Simulation summary

We ran HSE06 on the (100) surface of TaGeSb (space group P4/nmm) (9.3 Å film) and found that its workfunction is 4.48 eV.
When a (001) slab of Au₂Nb (space group Cmcm) (thickness t = 7.2 Å) is calculated with SOGGA, the density of electronic states g(E) within roughly 0.2 eV on either side of the Fermi level is 0.697 states/eV per atom.
We ran r²SCAN on CmCdO₂ (space group P4/mmm) (remark: doubtful) and found that its calculated energy band gap is 0.00 eV.
We ran GGA-PBEsol on the (010) surface of PbCd2ZnSe4 (space group Cm) (8.5 Å film) and found that its IP is 5.29 eV.
We ran rSCAN on Zr3Ir (space group Pm-3n) and found that its calculated energy band gap is 0.00 eV. Experimentally, Zr3Ir (I-42m) has a band gap of 0 eV (a metal, no gap).
We ran HSE06 on CuRuCaSrO₆ (space group R3) (remark: doubtful) and found that its magnetization M is 0.10 μ_B/atom.
We ran r²SCAN on P_Al× (site 5 of 5) in Al₅InP₂Sb₄ (space group P1) (supercell size: 36 atoms) and found that its average nearest-neighbor outward relaxation at the defect site is 0.077 Å and its maximum change in position of a host atom is 0.286 Å.
When Al₂O₃ (alumina) (space group Cmc2₁) is calculated with HSE06, the calculated direct band gap is 6.071 eV. As measured, Al2O3 (corundum (alpha), R-3c) has an optical gap of 8.8 eV (300 K, optical spectroscopy).